Calculated properties

antiperovskite Ni3ZnC, biaxially strained by +1.6% in the (001) plane, cell otherwise fixed by GGA-PBEsol (remark: without LO-TO splitting) -> highest zone-center phonon 642 cm⁻¹
hexagonal Zr2N2Se (space group P63/mmc), biaxially strained by +1% in the (0001) plane, cell otherwise fixed by PET-OMAD-S+D3(BJ) (machine-learned potential) (remark: without LO-TO splitting) -> highest zone-center phonon 635 cm⁻¹
NaBaSrO6I (space group R3) by r²SCAN (remark: without LO-TO splitting) -> highest zone-center phonon 675 cm⁻¹
BiSb3SeTe5 (space group Pm) by PET-OMat-S+D3(BJ) (machine-learned potential) (remark: without LO-TO splitting) -> highest zone-center phonon 166 cm⁻¹
rhombohedral ordered In0.5Ga0.5As0.25P0.75 (space group R3m), at a pressure of 0.5 GPa by r²SCAN (remark: without LO-TO splitting) -> highest zone-center phonon 473 cm⁻¹
orthorhombic BaTi2N3 (space group Immm) by GGA-PBEsol (remark: without LO-TO splitting) -> highest zone-center phonon 575 cm⁻¹
epsilon-Ti2N, -1.5% axial strain in the [110] direction by r²SCAN (remark: without LO-TO splitting) -> highest zone-center phonon 652 cm⁻¹
cubic Al3BN4 (space group P-43m), (110) biaxial strain, ε = +1% by r2SCAN+D4 (remark: without LO-TO splitting) -> highest zone-center phonon 783 cm⁻¹
NiSi2 (space group Fm-3m) by HSE (remark: without LO-TO splitting) -> highest zone-center phonon 334 cm⁻¹
orthorhombic Na3HF2 (space group Immm) by r2SCAN+D3(BJ)-ATM (remark: without LO-TO splitting) -> highest zone-center phonon 856 cm⁻¹
rhombohedral PbCdSe2 (space group R-3m), -1% axial strain in the [0001] direction by GGA-PBEsol (remark: without LO-TO splitting) -> highest zone-center phonon 153 cm⁻¹
SrCaAuSb (space group F-43m) by LDA (remark: without LO-TO splitting) -> highest zone-center phonon 158 cm⁻¹
tetragonal ZrNi2Si2 (space group I4/mmm), biaxially strained by -2.25% in the (110) plane, cell otherwise fixed by GGA-PBEsol (remark: without LO-TO splitting) -> highest zone-center phonon 547 cm⁻¹
tetragonal NaYW2O8 (space group I-4), fixed NaBiW2O8 cell by PET-OMAD-S (machine-learned potential) (remark: without LO-TO splitting) -> highest zone-center phonon 889 cm⁻¹
2H-WSe2 (space group P63/mmc), +3.6% shear strain between [11-20] and [1-100] by LDA (remark: without LO-TO splitting) -> highest zone-center phonon 310 cm⁻¹; vs observed: unstrained WSe2 (P63/mmc): highest zone-centre phonon = 310 cm⁻¹ (resonant Raman scattering)
BiFeO3 (space group Pm) by GGA-PBEsol (remark: not the ground state; without LO-TO splitting) -> highest zone-center phonon 618 cm⁻¹; vs observed: BiFeO3 (R3c): highest zone-centre phonon = 598.84 cm⁻¹ (E mode, highest Raman-active mode)
tetragonal NbNi2Cu (space group P4/mmm) by GGA-PBEsol (remark: without LO-TO splitting) -> highest zone-center phonon 242 cm⁻¹
monoclinic CoAlSi (space group P21/m), at a pressure of 3 GPa by GGA-PBEsol (remark: without LO-TO splitting) -> highest zone-center phonon 473 cm⁻¹
Nb3Hg (space group Pm-3n) by HISS (remark: without LO-TO splitting) -> highest zone-center phonon 195 cm⁻¹
orthorhombic Cu3AsS4 (space group Pmn21), (100) biaxial strain, ε = -0.5% by MACE-MPA-0 (machine-learned potential) (remark: without LO-TO splitting) -> highest zone-center phonon 298 cm⁻¹
orthorhombic ordered CdCl1.5Br0.5 (space group Pmm2) by HSE06+D3(BJ) (remark: without LO-TO splitting) -> highest zone-center phonon 247 cm⁻¹
orthorhombic Nb2PtAl3 (space group Cmmm), (001) biaxial strain, ε = +1% by PET-OMAD-S (machine-learned potential) (remark: without LO-TO splitting) -> highest zone-center phonon 344 cm⁻¹
SnPbGe4 (space group Imm2) by HSE (remark: without LO-TO splitting) -> highest zone-center phonon 278 cm⁻¹
orthorhombic AgCu3Al4 (space group Cmmm) by GGA-PBEsol (remark: without LO-TO splitting) -> highest zone-center phonon 309 cm⁻¹